Within DFT-LDA, MgCu2Zn [Fm-3m] (remark: without LO-TO splitting) is found to have a highest zone-center phonon frequency of 306 cm⁻¹.
Al2BiPTe4 [P2/m] was studied in PET-OMAD-S (machine-learned potential) (remark: without LO-TO splitting), where its highest zone-center phonon frequency equals 250 cm⁻¹.
La2Rh3Ge [R-3m] was studied in GGA-PBEsol (remark: without LO-TO splitting), where its highest zone-center phonon frequency equals 260 cm⁻¹.
Au2In3Ag [R3m] was studied in PET-OMAD-S (machine-learned potential) (remark: without LO-TO splitting), where its highest zone-center phonon frequency equals 149 cm⁻¹.
BaAgGe3 [I4mm] was studied in MACE-MPA-0 (machine-learned potential) (remark: without LO-TO splitting), where its highest zone-center phonon frequency equals 166 cm⁻¹.
Within GGA-PBEsol, SrGa2O4 (strontium gallate) [Fd-3m] (remark: without LO-TO splitting) is found to have a highest zone-center phonon frequency of 687 cm⁻¹.
MgCd2HgTe4 [Pm] (at 2 GPa) was studied in HSE (remark: without LO-TO splitting), where its highest zone-center phonon frequency equals 266 cm⁻¹.
Within r²SCAN, InCu2Sn4 [R-3m] (ε_biax = +1% in the (11-20) plane) (remark: without LO-TO splitting) is found to have a highest zone-center phonon frequency of 153 cm⁻¹.
Ca2HfZrSbP3 [Pm] (P = 2 GPa) was studied in GGA-PBEsol (remark: without LO-TO splitting), where its highest zone-center phonon frequency equals 331 cm⁻¹.
monoclinic gallium sesquiselenide was studied in GGA-PBEsol (remark: without LO-TO splitting), where its highest zone-center phonon frequency equals 282 cm⁻¹.
Pb2Zn3S3Se2 [R3m] (in the unit cell of Hg2Zn3S3Se2) was studied in GGA-PBEsol (remark: without LO-TO splitting), where its highest zone-center phonon frequency equals 319 cm⁻¹.
Within GGA-PBEsol, Sc4La3BiO12 [P1] (remark: without LO-TO splitting) is found to have a highest zone-center phonon frequency of 683 cm⁻¹.
Within MACE-MPA-0 (machine-learned potential), ScAgAl [P-6m2] (remark: without LO-TO splitting) is found to have a highest zone-center phonon frequency of 279 cm⁻¹.
B2PAs [Pmc21] (ε_biax = +2.4% in the (001) plane) was studied in PBEsol+D3(BJ) (remark: without LO-TO splitting), where its highest zone-center phonon frequency equals 766 cm⁻¹.
Ba3InO [Pm-3m] was studied in SevenNet-l3i5 (machine-learned potential) (remark: without LO-TO splitting), where its highest zone-center phonon frequency equals 101 cm⁻¹.
Hf2GeN4 [I-42d] (under uniaxial strain of +2.4% in the [001] direction, other dimensions fixed) was studied in GGA-PBEsol (remark: without LO-TO splitting), where its highest zone-center phonon frequency equals 763 cm⁻¹.
ZnInGa3 [Cm] was studied in GGA-PBEsol (remark: without LO-TO splitting), where its highest zone-center phonon frequency equals 226 cm⁻¹.
Within LC-ωPBE, LiPbIrH6 [F-43m] (remark: without LO-TO splitting) is found to have a highest zone-center phonon frequency of 2094 cm⁻¹.
Within LC-ωPBE, GeSi7 [Cm] (remark: without LO-TO splitting) is found to have a highest zone-center phonon frequency of 561 cm⁻¹.
2H-NbS2 [P63/mmc] was studied in rVV10 (remark: without LO-TO splitting), where its highest zone-center phonon frequency equals 385 cm⁻¹. When NbS2 (3-layer polytype, R3m) is measured, the highest zone-centre phonon is 450 cm⁻¹ (Raman spectroscopy).
FeSi [Pm-3m] (+2% biaxial strain in the (111) plane) was studied in GGA-PBEsol (remark: without LO-TO splitting), where its highest zone-center phonon frequency equals 366 cm⁻¹. When unstrained FeSi (cubic B20, P213) is measured, the highest zone-centre phonon is 436 cm⁻¹ (Raman scattering).
La3Y3InGa2Ge3 [C2] (ε_biax = -3% in the (001) plane) was studied in PET-OMat-S (machine-learned potential) (remark: without LO-TO splitting), where its highest zone-center phonon frequency equals 200 cm⁻¹.
Ca2CdTe2S [Immm] (in the unit cell of Ca2MgTe2S) was studied in r²SCAN (remark: without LO-TO splitting), where its highest zone-center phonon frequency equals 247 cm⁻¹.
ZrGeTe [P4/nmm] was studied in HSE (remark: without LO-TO splitting), where its highest zone-center phonon frequency equals 245 cm⁻¹.
CuLi [Pm-3m] was studied in GGA-PBEsol (remark: without LO-TO splitting), where its highest zone-center phonon frequency equals 399 cm⁻¹.
Within SevenNet-0 (machine-learned potential), Sc2CS [R3m] (remark: without LO-TO splitting) is found to have a highest zone-center phonon frequency of 499 cm⁻¹.
Within r²SCAN, B2 cobalt monosilicide (sheared by +6.75% between the [001] and [110] axes) (remark: without LO-TO splitting) is found to have a highest zone-center phonon frequency of 363 cm⁻¹. As measured, unstrained CoSi (B20 cubic, P213) has a highest zone-centre phonon of 423.4 cm⁻¹ (single crystal, 40 K, inelastic neutron scattering).
Within BEEF-vdW, Ni2AuAg [Fm-3m] (on the lattice of Ni2AuSn) (remark: without LO-TO splitting) is found to have a highest zone-center phonon frequency of 180 cm⁻¹.
Within GGA-PBEsol, HfInS [P4/nmm] (remark: without LO-TO splitting) is found to have a highest zone-center phonon frequency of 305 cm⁻¹.
Cs3KRb2Au3Br3 [Cm] was studied in GGA-PBEsol (remark: without LO-TO splitting), where its highest zone-center phonon frequency equals 100 cm⁻¹.
Y4In3GaSe2 [Pm] (uniaxial strain ∥ [010]: +0.8%) was studied in r²SCAN (remark: without LO-TO splitting), where its highest zone-center phonon frequency equals 226 cm⁻¹.
Hf3TiO8 [C2/m] (ε_biax = -2.4% in the (001) plane) was studied in r²SCAN+D3(BJ) (remark: without LO-TO splitting), where its highest zone-center phonon frequency equals 826 cm⁻¹.